orthorhombic LiInSe₂, (010) face, film thickness 8.6 Å
functional: r²SCAN+rVV10
EA: 3.95 eV

In3Te4 in R-3m, sheet, 2 layers
functional: PBE+D3(BJ)
density of states within about 0.2 eV of the Fermi energy: 0.217 states/eV per atom

AlInO3 in R32
functional: GGA-PBEsol
G_H: 90.12 GPa
E_VRH: 235.2 GPa
C11: 355.2 GPa
C12: 169.8 GPa
C13: 121.2 GPa
C33: 293.7 GPa

Hg4CdSeTe4 in R3m, (11-20) surface, 6.8 Å film
functional: PBE+D3(BJ)
remark: doubtful: it includes the strain energy of another functional's geometry
surface formation energy: 0.41 J m-2

tetragonal SrTiO₃ in I4/mcm
functional: HSEsol
calculated band-gap energy: 3.37 eV
measured: band gap 3.26 eV (perovskite, single crystal, 3 K, optical absorption)

tetragonal PbSnO₂ in P4/nmm, 2D form, 1L
functional: PBE+D3(BJ)
calculated band-gap energy: 2.51 eV

trigonal Hf₂SeTe₃ in P3m1, V_Hf (q = 0) center (next to 3 Se and 3 Te), 24-atom supercell
functional: PBE+D3(BJ)
average displacement of first-nearest-neighbor atoms away from the defect site: 0.136 Å
maximum atomic displacement in the host lattice: 1.817 Å

GeSiS4 in I-4
functional: MACE-MPA-0 (machine-learned potential)
C44: 22.14 GPa
highest Γ-point phonon frequency of the simulation cell: 450.1 cm⁻¹
ν_VRH: 0.224
aggregate compressional wave velocity V_P: 4.093 km s⁻¹
polycrystalline transverse sound velocity: 2.441 km s⁻¹
Debye temperature from elastic constants: 277.7 K

rhombohedral BiAlO₃, (112̄0) face, film thickness 8.1 Å
functional: GGA-PBEsol
EA: 2.47 eV

trigonal TaSi₂ in P3₁12, Ni_Si center, 1-in-18 replacement
functional: GGA-PBE
remark: doubtful: it includes the strain energy of another functional's geometry
energy of substitution: 0.59 eV

trigonal Sn₅SiGe₆ in P31m
functional: GGA-PBEsol
highest Γ-point phonon frequency of the simulation cell: 361.6 cm⁻¹
enthalpy of mixing ΔH_mix from the P63mc end members SiGe and SnGe: 8.704 meV/atom

hexagonal close-packed Pd, (101̄0) face, film thickness 18.8 Å
functional: PW91
density of states within about 0.2 eV of the Fermi energy: 2.205 states/eV per atom